| Crystal | Space group | Case | Functional | Remark | Result | experiment |
|---|---|---|---|---|---|---|
| hcp Os | - | (11$\bar{2}$0)-oriented surface, film thickness 12.4 Å | GGA-PBE | - | mean nearest-neighbor separation 2.638 Å; slab thickness between the outermost nuclei 10.80 Å; minimum distance between any two atoms 2.590 Å | - |
| trigonal In$_{3}$PSb$_{2}$ | P3m1, no. 156 | (11$\bar{2}$0)-oriented surface, film thickness 4.5 Å | PBE+D3 | doubtful: it includes the strain energy of another functional's geometry | surface energy γ 0.4 J/m2 | - |
| trigonal CdBeSeTe | P3m1, no. 156 | (11$\bar{2}$0)-oriented surface, film thickness 12.5 Å | PBE0@PBE | - | theoretical band-gap energy 3.0 eV | - |
| wurtzite AlN | P6$_{3}$mc, no. 186 | $\mathrm{S_{N}}$ defect, 1/18 substitution | PBE+D3(BJ) | doubtful: it includes the strain energy of another functional's geometry | substitution energy E$_{sub}$ 4.4 eV | - |
| Fe3Ni4 | R3m | Mo substituting for Fe (site 2 of 3), 8.33% Mo | r²SCAN | doubtful | DOS near E$_{F}$ (about ±0.4 eV) 0.949 states/eV per atom; degree of spin polarisation around E$_{F}$ -63.15 %; total magnetization of the cell 40.13 μ_B; largest atomic spin magnetic moment 2.977 μ_B | - |
| cubic K$_{2}$MgZnF$_{6}$ | Fm$\bar{3}$m, no. 225 | - | GGA-PBEsol | - | ΔH$_{mix}$ relative to KMgF$_{3}$ (Pm$\bar{3}$m) and KZnF$_{3}$ (Pm$\bar{3}$m) 1.502 meV atom⁻¹ | - |
| rhombohedral ScGaN$_{2}$ | R$\bar{3}$m, no. 166 | $\mathrm{O_{N}}$ defect, 1/14 substitution | GGA-PBE | - | a 3.132 Å; cell parameter along the c axis 15.07 Å; mean dopant-site bond length (CN = 6) 2.273 Å; relative change in volume per atom 0.171 % | - |
| orthorhombic NbMoPd$_{2}$Si$_{2}$ | Pmn2$_{1}$, no. 31 | (100)-oriented surface, film thickness 7.4 Å | PET-OMat-S (machine-learned potential) | - | surface energy γ 2.2 J/m2 | - |
| hexagonal diamond (C) | - | - | non-SCC DFTB+LJ (tight binding) | - | cell volume per atom 6 Å3/atom | volume 5.56 Å³/atom (diffraction) |
| triclinic Sn$_{3}$Se$_{2}$S$_{4}$ | P$\bar{1}$, no. 2 | - | MACE-MPA-0+D3(BJ) (machine-learned potential) | - | lowest optical phonon frequency at Γ (imaginary shown as negative) 69.11 1/cm | - |
| cubic Sn$_{7}$Ge | P$\bar{4}$3m, no. 215 | - | PET-OMAD-S (machine-learned potential) | - | B$_{0}$ 40 GPa | - |
| MnRu3 | P63/mmc | neutral Mn vacancy, 24-atom cell | GGA-PBEsol | doubtful | total magnetization of the cell 1.348 μ_B; largest atomic spin magnetic moment 0.671 μ_B | - |